Computed values

- Fe₃Ge (Pm3̄m, #221): r2SCAN+rVV10 maximum local magnetic moment 2.71 Bohr magnetons, magnetisation μ_0M 1.86 T, abs((N_↑ − N_↓)/(N_↑ + N_↓)) at E_F 19 %, energy gain of the FM state over the most stable alternative spin configuration 158 meV per magnetic atom; vs measured: ordered moment 2.2 μB (for Fe, magnetization and Mossbauer spectroscopy), saturation moment per atom 1.65 μB (cubic)
- CoB (210) surface (Pnma, #62): PET-MAD, on structures that it relaxed and DFT didn't (remark: on (210), with the saddle 0.42 eV below the gas) dissociative adsorption barrier of gas-phase H₂ (MLIP, on MLIP-relaxed structures) 0.00 eV
- rock-salt CrN (Fm3̄m, #225): LDA+U, by the generalised Bloch theorem GBT spin-spiral energy gain ΔE vs. the lowest collinear state 0.0 meV per magnetic atom
- VPdSb₂ (P3̄m1, #164): r2SCAN+rVV10 bulk elastic modulus 101 GPa
- SrYAlTiO₆ (P2₁, #4): HSE06 computed band-gap energy 4.9 eV
- Co3Ag3Sb4 (Pm), no spin: r2SCAN+rVV10 atomic volume 18 Å3/atom
- AgZn5C3 (P3): r²SCAN mass density 6.49 g cm⁻³, signed distance to the hull of all other phases (positive above) 33 meV/atom, energy of cohesion 3.66 eV/atom, total density of states (TDOS) at E_F 0.14 per eV per atom
- AgAsSe₃ (Pca2₁, #29): r2SCAN+rVV10 net magnetic moment μ 0.0 Bohr magnetons per atom
- LaCoC (P4/mmm, #123): r²SCAN shear modulus G 50 GPa, elastic modulus 130 GPa
- NiTi₃N₄ (P2₁/m, #11): r²SCAN (remark: the magnetic order is undecided) maximum local magnetic moment 0.77 Bohr magnetons, magnetisation μ_0M 0.00 T, abs((N_↑ − N_↓)/(N_↑ + N_↓)) at E_F 0.00 %, energy gain of the FM state over the most stable alternative spin configuration -2 meV per magnetic atom
- ScSbSe₂ (P2₁/m, #11): r2SCAN+rVV10 mass density 4.90 g cm⁻³, signed distance to the hull of all other phases (positive above) 54 meV/atom, energy of cohesion 4.34 eV/atom
- Ti₄CoIr (P4₂/mmc, #131): r²SCAN mass density 8.27 g cm⁻³, signed distance to the hull of all other phases (positive above) 127 meV/atom, energy of cohesion 5.52 eV/atom, total density of states (TDOS) at E_F 0.85 per eV per atom